## monoclinic SiO₂ in P2₁/c, monoclinic, -2.25% biaxial strain in the (100) plane, other dimensions held
TASK results
calculated electronic band gap: 8.63 eV
experiment: unstrained SiO2 (phase not stated): band gap = 9.0 eV (indirect)

## hexagonal YSeH in P-6m2, hexagonal
BEEF-vdW results
calculated electronic band gap: 1.75 eV

## Ti3Ni3PtP4 in Cm
GW (G₀W₀@r²SCAN) results
calculated electronic band gap: 0.86 eV

## In5Ga3Se7S in P3m1
r²SCAN+D3(BJ) results
calculated electronic band gap: 0.89 eV

## PuPt2Si2 in P4/nmm, +1.5% biaxial strain in the (001) plane
vdW-DF2 results
remark: not the ground state
calculated electronic band gap: 0.00 eV

## trigonal intermetallic AgCu₈ in P-31m, trigonal
WC results
calculated electronic band gap: 0.00 eV

## MgTlO6Br in P-31c
SCAN results
remark: doubtful: the gap is so narrow that the bands may be crossed or inverted
calculated electronic band gap: 0.04 eV

## 2H-YCuO₂, -3% biaxial strain in the (0001) plane
HSE results
calculated electronic band gap: 4.04 eV
experiment: unstrained YCuO2 (phase not stated): optical gap = 3.5 eV

## tetragonal Ca₂TaCo₄Si₃ (calcium tantalum cobalt silicide) in P-4m2, tetragonal, on the lattice of Ca2TaIr4Si3
optB86b-vdW results
calculated electronic band gap: 0.00 eV

## tetragonal VNi₇Ge₂ (vanadium nickel germanide) in I4/mmm, tetragonal
optB88-vdW results
calculated electronic band gap: 0.00 eV

## C2N4O4Te3 in C2/c, -1.2% uniaxial strain along [010]
TM results
calculated electronic band gap: 0.77 eV

## scheelite-type LuVO₄ in I4₁/a, tetragonal, +3% uniaxial strain along [110]
DSH results
calculated electronic band gap: 5.07 eV
experiment: LuVO4 (I41/amd): optical gap = 3.76 eV (at an unstated temperature, by optical absorption, on a single crystal)